- ordered Zr0.125Ti0.875Si (Pmmm, orthorhombic), uniaxial strain ε = -1% along [100]: PBEsol V/N 14 A^3/atom
- Sc4InN5 (R-3m), +2.4% biaxial strain in the (0001) plane: PET-MAD-S 1.6+D3(BJ) (machine-learned potential) V/N 12 A^3/atom
- In2GaAlP4 (I-4, tetragonal): PET-OMat-S (machine-learned potential) V/N 23 A^3/atom
- BaSrTiSnO6 (F-43m, cubic): PET-MAD-S 1.6 (machine-learned potential) V/N 13 A^3/atom
- ordered Zr0.75Ti0.25Se2 (Pmm2, orthorhombic): PBEsol V/N 26 A^3/atom
- Al5YN6 (P4/mmm, tetragonal): r2SCAN V/N 10 A^3/atom
- Sn2Ge5Se7 (C2/m): WC V/N 24 A^3/atom
- ordered GaAs0.8Sb0.2 (Cm, monoclinic): MACE-MPA-0 (machine-learned potential) V/N 25 A^3/atom
- AlB2-type HfB2 (P6/mmm, hexagonal), +1.6% (0001) biaxial strain: PBEsol V/N 10 A^3/atom; vs measured: unstrained HfB2 (P6/mmm): volume 9.90 Å³/atom (diffraction)
- KLaHf2O6 (I-42m): MACE-MPA-0+D3(BJ) (machine-learned potential) V/N 14 A^3/atom
- HfSi2N4 (R3m, rhombohedral): PET-MAD-S 1.6 (machine-learned potential) V/N 10 A^3/atom
- ordered W0.5Mo0.5O3 (P4mm, tetragonal): MACE-MPA-0 (machine-learned potential) V/N 15 A^3/atom
- Sr2PbSnO6 (C2/m), +1.5% biaxial strain in the (001) plane: CHGNet 0.3.0+D3(BJ) (machine-learned potential) V/N 15 A^3/atom
- γ-TiAl (P4/mmm, tetragonal): PBE V/N 16 A^3/atom
- ordered Ge0.5Si0.5O2 (Cmmm, orthorhombic), P = 6 GPa: PBEsol V/N 8 A^3/atom
- LiS (P63/mmc): SevenNet-l3i5 (machine-learned potential) V/N 16 A^3/atom
- MgHgZn2S4 (P3m1, trigonal): MACE-MPA-0 (machine-learned potential) V/N 23 A^3/atom
- K2TaBiO6 (P4/mmm, tetragonal), P = 4 GPa: vdW-DF-cx V/N 14 A^3/atom
- Pt3GeSi (Cmcm): MACE-MPA-0 (machine-learned potential) V/N 16 A^3/atom
- InGa3As2Sb2 (Cmm2, orthorhombic), -1% (001) biaxial strain: PBE V/N 28 A^3/atom
- ordered In0.5Ga0.5N (Cm, monoclinic), -0.75% (010) biaxial strain: GFN1-xTB (tight binding) V/N 15 A^3/atom
- HgZn3Te4 (P3m1): Stillinger-Weber (force field) V/N 30 A^3/atom
- TaNbW2As8 (Cm), -1% biaxial strain in the (100) plane: PET-MAD-S 1.6 (machine-learned potential) V/N 17 A^3/atom
- Ag2PdP2O7 (C2/c, monoclinic), +1% (010) biaxial strain: LDA V/N 13 A^3/atom; vs measured: unstrained Ag2PdP2O7 (C2/c): volume 13.71 Å³/atom (293 K, diffraction)